Compound, Space group, System, Functional, Remark, Result, experiment
CaAl4O7, C2/c, -, r2SCANh, -, calculated electronic band gap 5.67 eV, -
spinel-type K2Cd(CN)4, -, -, optB86b-vdW, -, bulk modulus B 17 GPa, -
monazite EuPO4, -, -, BLYP, -, volume 12.8 A^3/atom, volume = 11.73 Å³/atom (diffraction)
cubic double perovskite Ba2MgWO6, -, -, PBE, -, unit-cell parameter a 8.174 Å, "a = 8.112 Å (single crystal, 300 K, single-crystal X-ray diffraction)"
Be4B, #129, -, LDA, -, enthalpy of formation -0.02 eV per atom, "formation enthalpy = -18.8 kcal/mol, or -0.163 eV/atom (298 K)"
orthorhombic OsB2, #59, -, BEEF-vdW, -, isotropic shear modulus 173 GPa; E (polycrystalline average) 437 GPa; isotropic Poisson ratio ν 0.263; elastic constant C11 534 GPa; elastic constant C12 174 GPa; elastic constant C13 121 GPa, Young's modulus = 410 GPa
C15 LaRh2, -, -, HSE06, -, net spin moment 0.06 μ_B/atom, -
Ba2SmInSe5, #36, -, optB88-vdW, -, enthalpy of formation -1.73 eV per atom, -
delafossite CuGaO2, -, -, LDA, without LO-TO splitting, highest phonon wavenumber at q = 0 (without LO–TO splitting) 732 cm⁻¹, "highest zone-centre phonon = 729 cm⁻¹ (rhombohedral delafossite, Raman spectroscopy)"
hexagonal Ti5Si3, -, -, HSE06+D3, -, enthalpy of formation -0.92 eV per atom, formation enthalpy = -139 kcal/mol (298 K)
A15 V3Ir, #223, -, optB88-vdW, -, volume 13.6 A^3/atom, volume = 13.70 Å³/atom (diffraction)
Li2PbGeS4, #121, -, LAK, -, volume 22.0 A^3/atom, -
c-BN, -, -, PBEsol, -, enthalpy of formation -1.35 eV per atom, "formation enthalpy = -266.9 kJ/mol (powder, 298.15 K, fluorine bomb calorimetry)"
fct FePt, -, -, vdW-DF3-opt2, -, unit-cell parameter a 2.734 Å; lattice parameter c 3.648 Å, "a = 2.722, c = 3.7 Å"
B2 ScAg, #221, -, r2SCAN+rVV10, -, unit-cell parameter a 3.400 Å, "a = 3.412 Å (CsCl type, 298 K)"
vacancy-ordered double perovskite Cs2SnBr6, Fm-3m, -, HSE06, -, unit-cell parameter a 11.197 Å, "a = 10.79 Å (J1_1 (K2PtCl6 type), diffraction)"
tetragonal AgGaS2, -, -, r2SCAN-L, -, enthalpy of formation -0.60 eV per atom, "formation enthalpy = -302.8 kJ/mol, or -0.7846 eV/atom (298 K, EMF)"
rock salt NaI, -, -, "PET-OMat, Reuss's bound at 300 K, on a structure that the potential relaxed and DFT didn't", -, bulk modulus B 15 GPa, bulk modulus = 15.1 GPa (piston volume)
Na3MoO4Cl, #129, -, LDA, -, volume 15.4 A^3/atom, "volume = 16.66 Å³/atom (296 K, diffraction)"
A15 Ti3Ir, -, -, r2SCAN+D4, -, m_spin(Ti) 0.34 Bohr magnetons, -
chalcopyrite ZnSnAs2, I-42d, -, LDA, -, volume 24.3 A^3/atom, volume = 25.04 Å³/atom (diffraction)
post-perovskite CaPtO3, -, -, r2SCAN0, -, isotropic shear modulus 90.5 GPa; E (polycrystalline average) 234 GPa; isotropic Poisson ratio ν 0.290; elastic constant C11 421 GPa; elastic constant C12 109 GPa; elastic constant C13 73.2 GPa, -
ε-FeSi, #198, -, B3LYP, -, elastic constant C33 253 GPa; elastic constant C44 120 GPa; elastic constant C66 120 GPa, "C44 = 125.2 GPa (single crystal, 300 K)"
LiSn2As2, R-3m, -, r²SCAN, -, volume 23.8 A^3/atom, -
CaC2, #139, -, PBE0, -, calculated electronic band gap 3.40 eV, -
Ba2YGaTe5, #36, -, B3LYP, -, volume 38.6 A^3/atom, "volume = 34.73 Å³/atom (153 K, diffraction)"
9R-BaRuO3, #166, -, vdW-DF3-opt2, without LO-TO splitting, highest phonon wavenumber at q = 0 (without LO–TO splitting) 657 cm⁻¹, "highest zone-centre phonon = 625 cm⁻¹ (9-layer polytype, single crystal, 300 K, Raman scattering)"
LiClO4, #62, -, r2SCANh, -, volume 11.7 A^3/atom, "volume = 11.91 Å³/atom (173 K, diffraction)"
α-CuSCN, -, -, RPBE, -, unit-cell parameter a 6.915 Å; lattice parameter b 11.133 Å; lattice parameter c 7.436 Å, "a = 6.662, b = 10.994, c = 7.224 Å (diffraction, on the paper's own axes)"
AlB2-type ScB2, P6/mmm, -, r2SCAN+D3, -, isotropic shear modulus 211 GPa; E (polycrystalline average) 468 GPa; isotropic Poisson ratio ν 0.112; elastic constant C11 527 GPa; elastic constant C12 46.0 GPa; elastic constant C13 66.7 GPa, Young's modulus = 480 GPa (experiment quoted from Levchenko et al.)
α-MnS, -, on the r2SCAN structure, G0W0@HSE06, -, calculated smallest direct gap 3.91 eV, -
zinc blende CdTe, -, -, SCAN, -, bulk modulus B 40 GPa, bulk modulus = 42 GPa (zincblende)